Calculated properties

trigonal Zr2HfSe6 (P-3m1)
functional: PBEsol
volume: 22.6 Å³ per atom

rhombohedral InFe4Hf2As (R-3m)
functional: PBE
volume: 14.3 Å³ per atom

monoclinic Nb2TaAsO10 (Pm)
functional: RPBE
volume: 15.9 Å³ per atom

tetragonal Ni3Co4Fe7 (P4/mmm)
functional: EAM (force field)
volume: 11.4 Å³ per atom

monoclinic TiGeSi (C2/c)
functional: PBE
volume: 15.2 Å³ per atom

cubic Zr3PbO4F6 (Fm-3m), -1.5% biaxial strain in the (001) plane
functional: PBEsol
volume: 11.4 Å³ per atom

ferroelectric LiTaO3 (R3c), +2.4% biaxial strain in the (11-20) plane
functional: PET-OMAD-S+D3(BJ) (machine-learned potential)
volume: 10.6 Å³ per atom
experiment: unstrained LiTaO3 (R3c): volume 10.56 Å³/atom (diffraction)

cubic Cd4Te3Se (P-43m), -1.5% biaxial strain in the (111) plane
functional: LDA
volume: 31.1 Å³ per atom

hexagonal AlCN2 (P63/mmc)
functional: PET-OMAD-S (machine-learned potential)
volume: 8.9 Å³ per atom

monoclinic Zr4HfN5 (C2/m)
functional: SevenNet-l3i5 (machine-learned potential)
volume: 12.2 Å³ per atom

orthorhombic Ga3P2As (Imm2), -2.4% uniaxial strain along [001]
functional: GFN1-xTB (tight binding)
volume: 22.7 Å³ per atom

rock-salt YS (Fm-3m), at 4.5 GPa
functional: WC
volume: 19.7 Å³ per atom
experiment: YS (Fm-3m) at ambient pressure: volume 20.65 Å³/atom (diffraction)